First-principles data

HISS run on Hf4Ni4AlGaSb2 (space group I-4) finished: calculated energy band gap = 0.58 eV
PBEsol+DMFT run on LaCoNiP2 (lanthanum cobalt nickel phosphide) (space group I-4m2), -1% biaxial strain in the (001) plane finished: calculated energy band gap = 0.00 eV
B1WC run on Mg2SiGeSb4 (space group I-4) finished: calculated energy band gap = 1.22 eV
HSE06 run on A15 V3Pt (space group Pm-3n), +2.4% biaxial strain in the (001) plane, other dimensions held finished: calculated energy band gap = 0.00 eV [lab value: unstrained V3Pt (Pm-3n): band gap = 0 eV (a metal, no gap)]
HSE06 run on Ca-Zn compound Ca4Zn (space group I4/m) finished: calculated energy band gap = 0.00 eV
vdW-DF-cx run on Rb2I2BrCl (space group Cm) finished: calculated energy band gap = 1.96 eV
MS0 run on SnCd3SSe3 (space group R3m), on the lattice of SnGe3SSe3 finished: calculated energy band gap = 0.00 eV
MN12-SX run on Y-Pd-Cd compound YPd2Cd (space group P63/mmc), at 9 GPa finished: calculated energy band gap = 0.00 eV
HISS+SOC run on Sb2S3 (space group P21/c), +1.6% biaxial strain in the (010) plane, other dimensions held finished: calculated energy band gap = 2.63 eV [lab value: unstrained Sb2S3 (Pnma): band gap = 1.7 eV (0 K)]
r2SCAN run on YRu2P2 (yttrium ruthenium phosphide) (space group I4/mmm), +2.25% shear strain between [100] and [001] finished: calculated energy band gap = 0.00 eV
HSE06 run on Y4GaSi3 (yttrium gallium silicide) (space group Cm) finished: calculated energy band gap = 0.00 eV
r2SCAN run on Mg-Sc-Zn-Ga compound MgScZnGa (space group Pmmm) finished: calculated energy band gap = 0.00 eV
r2SCAN run on AlBN2 (space group R3m), +1.6% uniaxial strain along [0001], other dimensions held finished: calculated energy band gap = 3.69 eV
r2SCAN run on Ti2Pt2AlSb (titanium platinum aluminum antimonide) (space group I-42d) finished: calculated energy band gap = 0.95 eV
evGW0@r2SCAN run on Al2S2Te (space group I41md) finished: calculated energy band gap = 4.38 eV
PBEsol run on Cd3Zn2Se2Te3 (space group R3m), +0.75% biaxial strain in the (0001) plane finished: calculated energy band gap = 0.35 eV